DFT results

* Y6Zn4GaSn in C2/m: PET-OMAD-S (machine-learned potential) (remark: without LO-TO splitting) maximum zone-center phonon frequency (no LO-TO splitting) 187 cm⁻¹
* Cu2ZnSnS4 in I-42m, +2.25% uniaxial strain along [100]: LDA (remark: without LO-TO splitting) maximum zone-center phonon frequency (no LO-TO splitting) 347 cm⁻¹; vs observed: unstrained Cu2ZnSnS4 (I-4): highest zone-centre phonon 352 cm⁻¹ (single crystal, polarised Raman scattering)
* Ag4InBi3Sb4 in Pm: PBEsol (remark: without LO-TO splitting) maximum zone-center phonon frequency (no LO-TO splitting) 149 cm⁻¹
* YMn2Ga2 in I4/mmm: PBEsol (remark: not the ground state; without LO-TO splitting) maximum zone-center phonon frequency (no LO-TO splitting) 268 cm⁻¹
* Pb3ZnSe4 in I-42m, on the lattice of Hg3ZnSe4: SevenNet-0 (machine-learned potential) (remark: without LO-TO splitting) maximum zone-center phonon frequency (no LO-TO splitting) 234 cm⁻¹
* KGeP in P3m1: r2SCAN (remark: without LO-TO splitting) maximum zone-center phonon frequency (no LO-TO splitting) 356 cm⁻¹
* Ca3PBrI2 in Pm: MACE-MPA-0+D3(BJ) (machine-learned potential) (remark: without LO-TO splitting) maximum zone-center phonon frequency (no LO-TO splitting) 305 cm⁻¹
* Rb2Ag2SeTe in P-6m2, -3% biaxial strain in the (10-10) plane, other dimensions held: PBEsol (remark: without LO-TO splitting) maximum zone-center phonon frequency (no LO-TO splitting) 187 cm⁻¹